Computed values

ordered MoSe1.5Te0.5 in P3m1, no. 156, P3m1 order with 6% unlike pairs
functional: HSE06@PBE
calculated band gap E_g: 1.00 eV
experiment: MoSe1.5Te0.5 (alloy, P63/mmc): optical gap 1.42 eV (1 layer, photoluminescence peak)

FePO3 in R3m, no. 160, -1.5% biaxial strain in the (0001) plane
functional: PBEsol
calculated band gap E_g: 0.87 eV

Si2CO6 in C2, -1.5% biaxial strain in the (001) plane
functional: PBE0@PBE
calculated band gap E_g: 9.30 eV

La7Ni3 in P6_3mc, no. 186, +2% biaxial strain in the (10-10) plane, other dimensions held
functional: optB86b-vdW
calculated band gap E_g: 0.00 eV
experiment: unstrained La7Ni3 (hexagonal, P63mc): band gap 0 eV (a metal, no gap)